DFT results

Bi₂GeO₅ (space group Cmc2₁), +1.5% isotropic strain within the (100) plane by PET-OMAD-S (machine-learned potential) => volume per atom 15 Å³ per atom [observed: unstrained Bi2GeO5 (Cmc21): volume 14.46 Å³/atom (diffraction)]
BaCdO₂ (space group P3₁21) by hybrid DFT (HSE06) => volume per atom 20 Å³ per atom [observed: BaCdO2 (Pnma): volume 16.86 Å³/atom (diffraction)]
Be2HgZnS4 (space group Cm) by hybrid DFT (HSE06) => volume per atom 18 Å³ per atom
Lu10PN (space group P2/m) by DFT (r2SCAN) => volume per atom 26 Å³ per atom